Relaxed structures from a DFT study of Ca on Hf's site in HfO2 (P42/nmc)

They can include metastable forms and reference structures, such as a clean host or a free molecule. Learned potentials proposed many of the starting structures, and made any amorphous part.

A periodic cell (CaHf19O40), relaxed in r2SCAN with forces of up to 0.34 eV/Å left:
60
Lattice="3.5764 7.1528 -5.2019 3.5764 7.1528 5.2019 7.1528 -3.5764 -5.2019" pbc="T T T"
O 9.873 2.308 -8.154
O 8.214 4.463 -7.632
Hf 6.284 4.493 -6.582
Hf 9.775 4.664 -6.339
O 6.573 2.657 -5.788
O 9.591 2.78 -5.654
O 13.695 9.825 -5.491
O 6.013 6.345 -5.416
O 9.843 6.455 -5.392
O 8.089 0.927 -4.994
O 4.71 4.219 -5.003
O 7.995 4.687 -5.018
O 7.913 8.07 -4.995
O 11.562 8.23 -5.033
Hf 8.021 2.817 -4.095
Hf 11.603 6.421 -3.985
Hf 8.056 9.859 -3.976
Hf 4.542 5.888 -3.9
Hf 8.117 -0.667 -3.814
Hf 4.351 2.548 -3.841
Hf 8.051 6.413 -3.841
O 4.317 7.981 -3.778
Hf 11.7 9.873 -3.842
O 6.27 2.459 -3.121
O 9.84 10.252 -3.124
O 9.782 2.759 -3.001
O 6.272 -0.774 -2.802
O 2.579 2.638 -2.782
O 9.829 6.057 -2.836
O 6.288 6.178 -2.814
O 6.342 9.948 -2.826
O 8.332 8.111 -2.514
O 4.451 0.95 -2.37
O 8.12 0.882 -2.355
O 4.508 4.319 -2.371
O 7.937 4.332 -2.415
O 11.495 8.032 -2.447
O 4.352 7.988 -2.297
O 8.047 11.823 -2.32
Hf 9.742 4.353 -1.459
Hf 6.297 1.009 -1.431
Hf 2.744 0.883 -1.317
Hf 2.617 4.492 -1.292
Hf 6.256 4.56 -1.286
Ca 6.38 8.061 -1.275
Hf 6.304 11.604 -1.312
Hf 9.88 7.889 -1.218
O 5.994 2.749 -0.451
O 2.426 2.572 -0.219
O 10.056 6.069 -0.223
O 6.235 6.12 -0.051
O 6.203 9.992 -0.074
O 8.128 4.391 0.139
O 8.24 7.969 0.25
O 4.158 4.536 0.261
O 4.294 8.089 0.357
Hf 8.114 6.149 1.274
Hf 4.555 6.288 1.4
O 6.405 6.235 2.41
O 4.493 7.814 3.063

A periodic cell (CaHf47O96), relaxed in r2SCAN:
144
Lattice="0 -7.1528 10.4038 7.1528 -10.7293 0 7.1528 10.7293 0" pbc="T T T"
O 8.025 -6.07 0.246
O 4.331 0.912 0.188
O 8.042 7.842 0.247
O 4.619 -6.313 0.299
O 4.33 -2.604 0.295
O 8.052 -2.64 0.251
O 11.722 -2.621 0.298
O 8.056 0.899 0.27
O 11.713 0.894 0.265
O 4.336 4.389 0.287
O 8.038 4.433 0.276
O 7.927 -9.848 1.349
Hf 8.042 -7.764 1.337
Hf 11.614 -4.478 1.276
Hf 4.469 -4.442 1.266
Hf 8.06 -4.344 1.346
Hf 0.895 -1.195 1.333
Hf 8.046 -0.877 1.313
Hf 11.589 -0.88 1.344
Hf 4.489 -0.824 1.303
Hf 4.507 2.639 1.346
Hf 8.046 2.666 1.31
Hf 11.604 2.683 1.339
Hf 8.055 6.13 1.363
O 6.226 -7.989 2.337
O 9.865 -7.936 2.312
O 2.679 -4.491 2.309
O 6.267 -4.536 2.283
O 9.829 -4.517 2.315
O 6.263 -1.092 2.265
O 2.722 -1.037 2.318
O 13.377 -1.031 2.312
O 9.812 -0.911 2.334
O 9.81 2.603 2.304
O 6.293 2.796 2.317
O 6.267 6.255 2.306
O 4.675 0.879 2.71
O 7.928 -9.872 2.825
O 4.41 -6.271 2.882
O 8.04 -6.29 2.895
O 4.49 -2.814 2.916
O 11.572 -2.751 2.89
O 0.895 -2.693 2.896
O 8.069 -2.748 2.888
O 7.993 0.855 2.867
O 11.581 0.861 2.873
O 4.503 4.506 2.891
O 8.078 4.5 2.93
Hf 9.876 -6.312 3.873
Hf 6.215 -6.247 3.889
Hf 6.264 -2.665 3.91
Hf 9.831 -2.719 3.945
Hf 13.374 -2.674 3.899
Hf 2.725 -2.619 3.881
Ca 2.755 0.883 3.911
Hf 9.777 0.917 3.936
Hf 6.26 4.496 3.928
Hf 6.125 -9.82 3.964
Hf 2.695 -6.17 3.972
Hf 6.26 0.933 3.956
O 6.054 -11.623 4.886
O 6.066 -8.036 4.899
O 6.245 -4.465 4.896
O 9.783 -4.545 4.927
O 13.357 -4.455 4.918
O 6.391 -0.869 4.877
O 9.79 -0.903 4.905
O 6.339 2.706 4.921
O 9.821 2.731 4.895
O 2.656 -4.363 4.956
O 9.816 -7.919 5.091
O 2.665 -1.035 5.114
O 7.875 -9.841 5.44
O 7.845 -13.376 5.511
O 4.378 -9.825 5.491
O 7.865 -6.292 5.492
O 11.699 -6.267 5.474
O 4.407 -6.187 5.47
O 8.056 -2.704 5.497
O 11.524 -2.707 5.495
O 4.611 -2.628 5.497
O 4.59 0.895 5.507
O 8.112 0.935 5.509
O 8.056 4.534 5.58
Hf 8.073 -11.606 6.511
Hf 8.084 -8.072 6.479
Hf 4.468 -8.006 6.469
Hf 11.56 -8.045 6.501
Hf 8.032 -4.505 6.459
Hf 11.602 -4.491 6.483
Hf 4.478 -4.411 6.487
Hf 4.415 -0.871 6.543
Hf 8.033 -0.893 6.479
Hf 11.608 -0.906 6.49
Hf 8.022 2.711 6.543
Hf 0.864 -4.396 6.551
O 6.239 -11.574 7.494
O 6.263 -8.037 7.489
O 2.684 -7.942 7.509
O 2.689 -4.478 7.53
O 13.363 -4.492 7.534
O 6.264 -4.427 7.513
O 9.806 -4.416 7.505
O 6.249 -0.865 7.505
O 9.817 -0.863 7.521
O 6.21 2.749 7.52
O 9.811 -11.574 7.613
O 9.811 -8.087 7.592
O 4.523 -6.233 8.017
O 11.535 -6.246 8.049
O 8.036 -13.408 8.086
O 4.429 -9.763 8.087
O 8.037 -9.821 8.07
O 8.06 -6.239 8.072
O 4.43 -2.676 8.089
O 11.63 -2.659 8.086
O 8.027 -2.629 8.1
O 4.467 0.915 8.105
O 8.035 0.959 8.091
O 0.864 -6.242 8.259
Hf 6.23 -9.794 9.04
Hf 2.752 -6.256 9.013
Hf 13.305 -6.262 9.049
Hf 9.824 -2.694 9.046
Hf 6.24 -13.394 9.14
Hf 2.663 -9.846 9.127
Hf 9.825 -9.813 9.106
Hf 6.274 -6.251 9.053
Hf 9.801 -6.254 9.128
Hf 6.234 -2.703 9.073
Hf 6.253 0.884 9.12
Hf 2.658 -2.684 9.161
O 6.496 -15.247 10.115
O 9.922 -11.573 10.148
O 6.141 -11.539 10.079
O 2.393 -7.98 10.111
O 6.215 -8.004 10.1
O 2.36 -4.534 10.111
O 6.223 -4.495 10.12
O 9.882 -4.463 10.115
O 6.127 -0.952 10.094
O 9.941 -0.951 10.101
O 6.512 2.728 10.106
O 9.867 -8.021 10.16

A periodic cell (CaHf19O40), relaxed in HSE06:
60
Lattice="3.5764 7.1528 -5.2019 3.5764 7.1528 5.2019 7.1528 -3.5764 -5.2019" pbc="T T T"
O 9.868 2.315 -8.143
O 8.218 4.46 -7.649
Hf 6.286 4.493 -6.583
Hf 9.78 4.664 -6.34
O 6.562 2.655 -5.768
O 9.603 2.779 -5.638
O 13.696 9.829 -5.481
O 6.018 6.346 -5.405
O 9.849 6.45 -5.376
O 11.578 8.221 -5.052
O 8.09 0.925 -5.011
O 4.694 4.225 -5.024
O 7.994 4.683 -5.034
O 7.927 8.067 -5.008
Hf 8.023 2.814 -4.089
Hf 11.603 6.413 -3.984
Hf 8.055 9.856 -3.969
Hf 4.538 5.89 -3.9
Hf 8.118 -0.666 -3.816
Hf 4.352 2.551 -3.842
Hf 8.044 6.408 -3.839
O 4.307 7.983 -3.757
Hf 11.698 9.87 -3.848
O 6.27 2.468 -3.104
O 9.842 10.237 -3.105
O 9.785 2.762 -2.987
O 6.277 -0.773 -2.785
O 2.583 2.646 -2.769
O 9.824 6.063 -2.824
O 6.28 6.188 -2.802
O 6.337 9.942 -2.811
O 11.491 8.033 -2.462
O 8.312 8.111 -2.518
O 4.454 0.945 -2.384
O 8.123 0.898 -2.371
O 4.509 4.316 -2.386
O 7.934 4.347 -2.432
O 4.355 7.985 -2.324
O 8.046 11.813 -2.338
Hf 9.735 4.357 -1.463
Hf 6.3 1.007 -1.427
Hf 2.753 0.882 -1.322
Hf 2.621 4.486 -1.296
Hf 6.252 4.56 -1.285
Ca 6.367 8.06 -1.271
Hf 6.304 11.598 -1.307
Hf 9.871 7.89 -1.224
O 6.008 2.748 -0.43
O 2.43 2.566 -0.204
O 10.046 6.075 -0.207
O 6.204 9.975 -0.067
O 6.241 6.127 -0.044
O 8.123 4.393 0.122
O 4.168 4.533 0.244
O 8.236 7.973 0.239
O 4.302 8.087 0.344
Hf 8.118 6.152 1.273
Hf 4.555 6.287 1.396
O 6.403 6.235 2.42
O 4.494 7.828 3.053

A periodic cell (CaHf19O40), relaxed in DD-RSH-CAM with forces of up to 0.25 eV/Å left:
60
Lattice="3.5764 7.1528 -5.2019 3.5764 7.1528 5.2019 7.1528 -3.5764 -5.2019" pbc="T T T"
O 9.864 2.319 -8.144
O 8.212 4.465 -7.644
Hf 6.284 4.496 -6.582
Hf 9.777 4.657 -6.341
O 6.553 2.66 -5.758
O 9.604 2.776 -5.638
O 13.691 9.828 -5.486
O 6.021 6.345 -5.409
O 9.852 6.444 -5.386
O 8.089 0.927 -5.007
O 4.688 4.232 -5.018
O 8.001 4.679 -5.03
O 7.927 8.066 -5.005
O 11.575 8.218 -5.043
Hf 8.026 2.814 -4.089
Hf 11.605 6.407 -3.986
Hf 8.055 9.854 -3.97
Hf 4.537 5.895 -3.898
Hf 8.118 -0.663 -3.817
Hf 4.359 2.552 -3.843
Hf 8.047 6.405 -3.842
Hf 11.694 9.869 -3.848
O 4.308 7.987 -3.746
O 6.274 2.474 -3.098
O 9.84 10.226 -3.098
O 9.786 2.766 -2.989
O 6.274 -0.77 -2.793
O 2.59 2.645 -2.776
O 9.825 6.062 -2.832
O 6.283 6.181 -2.808
O 6.338 9.948 -2.819
O 11.496 8.027 -2.454
O 8.309 8.104 -2.515
O 8.122 0.894 -2.366
O 4.455 0.95 -2.381
O 4.507 4.324 -2.384
O 7.939 4.351 -2.425
O 4.354 7.992 -2.333
O 8.048 11.812 -2.335
Hf 9.738 4.36 -1.465
Hf 6.298 1.002 -1.427
Hf 2.756 0.882 -1.324
Hf 2.621 4.485 -1.298
Hf 6.252 4.555 -1.289
Ca 6.364 8.057 -1.272
Hf 6.304 11.598 -1.306
Hf 9.871 7.899 -1.225
O 6.013 2.746 -0.43
O 2.429 2.566 -0.209
O 10.039 6.084 -0.215
O 6.203 9.976 -0.072
O 6.243 6.12 -0.049
O 8.127 4.393 0.129
O 4.169 4.529 0.247
O 8.234 7.975 0.243
O 4.3 8.083 0.347
Hf 8.115 6.153 1.272
Hf 4.553 6.284 1.395
O 6.4 6.237 2.417
O 4.496 7.831 3.054
